Computed values

r2SCAN+rVV10 gives black orthorhombic PbCsI3 a theoretical min. direct gap of 2.06 eV.

r2SCANh gives Nb2KRbO6 [Cm, No. 8] a theoretical band gap of 3.70 eV.

r²SCAN gives Mn2YB2 [I4/mmm, No. 139] a maximum local magnetic moment of 2.94 Bohr magnetons, a J_s of 0.00 T, an absolute value of the spin polarization at E_F of 0.0 % and an E(lowest non-FM order) − E(FM) of -69 meV per magnetic atom.

r2SCAN+rVV10 gives P2O2ClF3 [P21, No. 4] a V/N of 16.8 Å^3/atom.

r2SCAN+rVV10 predicts that PdAg2Br6 [P-31c, No. 163] has a density ρ of 5.70 g/cm³, an energy relative to competing phases of 15 meV atom⁻¹ and a crystal binding energy relative to isolated atoms of 2.54 eV atom⁻¹.

As measured, V3Si (Pm-3n) has a Young's modulus of 213 GPa (ultrasonic). GGA-PBE gives A15 V3Si [Pm-3n] a shear modulus of 50 GPa and a modulus of elasticity of 139 GPa.

r²SCAN gives BiBO3 [Cc] a theoretical band gap of 3.84 eV.

r²SCAN gives CoVTa [Cmcm, No. 63] a shear modulus of 98 GPa and a modulus of elasticity of 257 GPa.

r2SCANh predicts that Hf2CaO5 [Imm2, No. 44] has a ΔH_f of -3.64 eV atom⁻¹.

Measurements on SiO2 (P3221) find a volume of 12.56 Å³/atom (298 K, diffraction). GGA-PBE predicts that SiO2 [I-43m] has a V/N of 19.4 Å^3/atom.

When ZnTb (Pm-3m) is measured, the saturation moment per atom is 4.18 μB (CsCl type). GGA-PBE predicts that CsCl-type ZnTb (remark: 4f moments left out) has a total magnetic moment per atom of 0.00 Bohr magnetons per atom.

r2SCAN+rVV10 predicts that Nb2OTe2 [I4/mmm, No. 139] has a total magnetic moment per atom of 0.00 Bohr magnetons per atom.